Calculated properties

In experiments on Cs2AgSbCl6 (Fm-3m), the volume is 30.32 Å³/atom (213 K, diffraction). When caesium silver antimony chloride double perovskite in No. 225 is calculated with r²SCAN+rVV10, the average volume per atom is 29.9 A^3/atom.
When lead chromium selenide (PbCr$_{2}$Se$_{4}$) in No. 10 is calculated with r²SCAN+rVV10, the average volume per atom is 23.8 A^3/atom.
We ran r2SCAN on cerium ruthenium nitride (Ce$_{2}$RuN$_{3}$) in No. 71 and found that its average volume per atom is 13.9 A^3/atom.
We ran r2SCAN on ruthenium monohydride in No. 225 and found that its average volume per atom is 7.8 A^3/atom.
Experimentally, CsPbBr3 (Pm-3m) has a volume of 40.45 Å³/atom (diffraction). When cubic cesium lead tribromide is calculated with r²SCAN+rVV10, the average volume per atom is 40.7 A^3/atom.
We ran PBE+D3 on barium iridium nitride (BaIrN) in No. 123 and found that its average volume per atom is 21.2 A^3/atom.
When strontium palladium antimonide (SrPdSb) in No. 187 is calculated with r²SCAN+rVV10, the average volume per atom is 26.8 A^3/atom.
We ran r2SCAN on P1 S1 Y1 Zn1 in No. 156 and found that its average volume per atom is 21.5 A^3/atom.
Experimentally, K3Sb (P63/mmc) has a volume of 42.02 Å³/atom (diffraction). We ran r²SCAN+rVV10 on K3Sb in P63/mmc and found that its average volume per atom is 42.0 A^3/atom.
When Br2 N1 Zn1 in No. 10 is calculated with r²SCAN+D4, the average volume per atom is 29.7 A^3/atom.
When lithium aluminum phosphide (Li$_{3}$AlP$_{2}$) in No. 115 is calculated with r²SCAN+rVV10, the average volume per atom is 15.8 A^3/atom.
When Ba2MgTeO6 in Fm-3m is calculated with r2SCAN, the average volume per atom is 13.5 A^3/atom.
When Ag1 As2 Na1 Te4 in No. 12 is calculated with r²SCAN+rVV10, the average volume per atom is 27.4 A^3/atom.
We ran r²SCAN+D4 on Au1 Bi1 Br2 Se1 in No. 63 and found that its average volume per atom is 27.6 A^3/atom.
As measured, GaAs (F-43m) has a volume of 22.59 Å³/atom (diffraction). When zinc-blende GaAs in F-43m is calculated with r²SCAN+rVV10, the average volume per atom is 22.5 A^3/atom.
We ran r2SCAN on NbBe2B2 in P4/mbm and found that its average volume per atom is 9.3 A^3/atom.